Calculated properties

HSEsol+SOC run on Ca2AuZn3 [R-3m] finished: theoretical energy band gap = 0.00 eV
LDA+SOC run on BaRuAs [P4/nmm], (001) plane strained biaxially by +2% finished: theoretical energy band gap = 0.00 eV
SCAN0 run on HgCdC4N4S4 [I-4], -3% uniaxial strain along [100] finished: theoretical energy band gap = 4.49 eV; vs lab value: unstrained HgCdC4N4S4 (I-4): band gap = 3.27 eV
B3LYP run on CaTlAlS4 [Cmcm], lattice fixed to that of CaInAlS4 finished: theoretical energy band gap = 2.22 eV
HSE06 run on Sr3SeTe2 [Immm] finished: theoretical energy band gap = 2.54 eV
PBEsol run on ordered CaCuP0.5As0.5 [P-6m2], [1-100] axis strained uniaxially by -0.8% finished: theoretical energy band gap = 0.00 eV
DSH run on O1-NiO2 [P-3m1], -0.75% uniaxial strain along [1-100] finished: theoretical energy band gap = 2.54 eV
HSE06 run on MgSn2 [P-62m] finished: theoretical energy band gap = 0.00 eV
HSE06 run on HgIn2SeTe3 [P1] finished: theoretical energy band gap = 1.29 eV
LDA run on SrNi2Sb2 [P-3m1] finished: theoretical energy band gap = 0.00 eV
HSE06 run on WHfNbO6 [P1], lattice fixed to that of WHfTiO6 finished: theoretical energy band gap = 0.00 eV
HSE06 run on ordered Mg0.5Cd0.25Zn0.25O [I-42m] finished: theoretical energy band gap = 2.99 eV